DFT results

| Formula | Symmetry | Theory | Result | observed |
|---|---|---|---|---|
| RbSn | C2/c | DFT (r2SCAN) | cell volume per atom 44.2 Å^3/atom | RbSn (I41/acd): volume = 41.50 Å³/atom (295 K, diffraction) |
| Na2LiAl(BO3)2 | P-3m1 | DFT (r2SCAN) | cell volume per atom 9.5 Å^3/atom | - |
| LuCuTe2 | P6_3mc | DFT (r2SCAN) | computed band gap 0.86 eV | - |
| hexagonal MnScO3 | - | DFT (r2SCAN) | mass per unit volume 4.51 g/cc; energy above the lowest-energy combination of other phases -28 meV per atom; cohesive energy (E_coh) 6.15 eV/atom | density = 4.48 g/cm³ (hexagonal, LuMnO3 type, X-ray) |